According to r2SCAN, triclinic Zn$_2$AsO$_4$H [P1] has an E$_f$ of -1.39 eV atom⁻¹. At the HSE06 level, stannite CdCu$_2$SiTe$_4$ [I$\bar{4}$2m] shows a calculated electronic band gap of 1.28 eV. According to r2SCAN, of the electrons alone, at long wavelengths, trigonal Pb$_2$BaP$_2$ [P$\bar{3}$m1] has a Δn of 0.311 and an optical refractive index of 3.486. At the HSE06 with spin-orbit coupling level, orthorhombic CdBaSbAs [Imm2] shows a CBM spin splitting (HSE06) of 303 meV, a HSE06+SOC band gap of 0.25 eV, a HSE06 spin splitting at the valence band maximum of 240 meV, a difference between the minimum direct gap and the fundamental gap (HSE06+SOC) of 0.01 eV and a valley splitting at the valence band maximum (HSE06) of 0.000 meV. At the r2SCAN, of the electrons alone, at long wavelengths level, eulytine (bismuth orthosilicate) shows an optical refractive index of 1.982 and a Δn of 0.000. Experimentally, it has a refractive index of 2.029 (at 589 nm). At the r2SCAN level, orthorhombic Mn$_3$V$_2$Si$_2$ [Immm] (no spin) shows an atomic volume of 12.2 Å^3/atom. According to r2SCAN, trigonal SnZnYH [P3m1] has a hole effective mass in the heaviest direction of 0.24 m₀, a density of states effective mass of holes m$_{dh}$ of 0.33 m₀, an energy separation to the next band at the valence band maximum of 0.00 eV, a smallest energy separation to the next band among states near the valence band maximum of 0.00 eV, an electron–hole directional contrast of 10.3 and a mean effective mass m* of the heavier charge carrier of 0.26 m₀. According to PBEsol, orthorhombic Al$_4$Mg$_4$Si$_3$ [Immm] has an E$_f$ of 0.07 eV atom⁻¹. At the r2SCAN level, orthorhombic Pt$_3$Ta [Pmmn] shows an E$_f$ of -0.77 eV atom⁻¹. At the r2SCAN+rVV10 level, orthorhombic ReRhAs$_2$Te$_2$ [P2$_1$2$_1$2] shows a ρ of 9.54 g cm⁻³, an energy relative to competing phases of 40 meV/atom and a cohesive energy of 4.49 eV atom⁻¹. According to vdW-DF3-opt2, CdPO3 [P-31m] has a ρ of 4.52 g cm⁻³ and an energy relative to competing phases of 260 meV/atom. At the r2SCAN level, tetragonal Ga$_2$Na [P4/nmm] shows an atomic volume of 21.5 Å^3/atom. At the PBEsol, for the best-conducting or the mean polarisation level, tetragonal AlSrSi$_3$ [I4mm] (wavelength: 300, thickness: 10) shows a first plasmon energy E$_p$ (best-conducting or mean polarisation) of 14.06 eV. According to PBEsol, rhombohedral Ti$_4$ZrC$_2$N$_3$ [R$\bar{3}$m] has a magnetic moment per atom of 0.00 μB/atom. According to r2SCAN, rhombohedral Ag$_4$KSb$_2$ [R$\bar{3}$m] has an atomic volume of 25.2 Å^3/atom. According to r2SCAN+rVV10, CsHgCl3 [P3221] has an atomic volume of 30.8 Å^3/atom. In the lab, CsHgCl3 (P21/c) shows a volume of 31.11 Å³/atom (diffraction). At the r2SCAN+rVV10 level, monoclinic In$_2$Te$_2$BrCl [Pm] shows an atomic volume of 34.0 Å^3/atom. At the r2SCAN level, tetragonal BaGe$_2$As$_2$ [P4$_2$mc] (remark: without LO-TO splitting) shows a top zone-centre optical mode of 272 1/cm. At the r2SCAN+rVV10 level, monoclinic Ti$_2$O$_3$F$_2$·4H$_2$O [C2/m] shows an atomic volume of 8.4 Å^3/atom. According to r2SCAN+rVV10, orthorhombic KGeBrF$_2$ [Cmcm] has a calculated electronic band gap of 3.86 eV. At the r2SCAN level, monoclinic Sn$_2$SiSe$_4$ [Pc] shows an electron density-of-states effective mass of 1.52 m₀, an electron effective mass in the lightest direction of 0.62 m₀, a largest principal value of the conduction-band effective mass tensor of 1.50 m₀, an interband spacing to the next-higher band at the electron band edge of 0.70 eV, a density of states effective mass of holes m$_{dh}$ of 1.23 m₀ and an effective hole mass m$_h$* along the direction of smallest mass of 0.20 m₀. At the r2SCAN+rVV10 level, tetragonal TlHg$_5$CaF [P4/nmm] shows an intraband plasma frequency maximised over crystal directions of 5.63 eV and a plasma frequency anisotropy (ω$_p$,max − ω$_p$,min) of 4.71 eV. According to r2SCAN, rhombohedral PdLi$_3$Si [R3m] has a calculated electronic band gap of 0.00 eV. According to r2SCAN+rVV10, trigonal CdGa$_2$S$_4$ (cadmium thiogallate) [P$\bar{3}$m1] has a ρ of 4.18 g cm⁻³ and a cohesive energy of 3.58 eV atom⁻¹. When CdGa2S4 (defect chalcopyrite, I-4) is measured, the density is 4.03 g/cm³. According to r2SCAN, cubic YTe$_7$ [Pm$\bar{3}$m] has an E$_f$ of -0.29 eV atom⁻¹. According to r2SCAN+rVV10, orthorhombic ZrGeTe$_3$Se [Pnma] has an atomic volume of 30.5 Å^3/atom. According to r2SCAN, Sc2TcAg2 [P4/mmm] has an E$_f$ of -0.25 eV atom⁻¹. According to r2SCAN, orthorhombic Ir$_2$PaYGe$_4$ [Immm] has a magnetic moment per atom of 0.00 μB/atom. At the PET-OMat, quasi-harmonic to first order, on a structure that the potential relaxed and DFT didn't level, YRu2Si2 [I4/mmm] shows an orientationally averaged coefficient of linear thermal expansion α at 300 K from a machine-learned interatomic potential of 7.0 ×10⁻⁶ K⁻¹, a mean α$_L$ (ML potential, 300–1000 K) of 7.6 ×10⁻⁶ K⁻¹, a Grüneisen γ (300 K, ML potential) of 1.42, a MLIP-predicted isochoric thermal pressure coefficient at 300 K of 3.10 MPa/K, a linear thermal expansion coefficient along the a axis at 300 K from a machine-learning potential of 4.9 ×10⁻⁶ K⁻¹ and a b-axis CTE at 300 K (ML potential) of 4.9 ×10⁻⁶ K⁻¹. According to r2SCAN with independent particles and r2SCAN's gap, trigonal GeSiHI [P3m1] has an independent-particle electronic dielectric constant of 6.92 and a polarization anisotropy of the absorption onset of 1.77 eV. At the r2SCAN level, tetragonal GaCuSi$_2$As$_4$ [I$\bar{4}$] shows an optical permittivity ε$_{opt}$ of 13.32. At the r2SCAN level, orthorhombic Y(CO$_3$)(OH) [Amm2] shows a magnetic moment per atom of 0.00 μB/atom.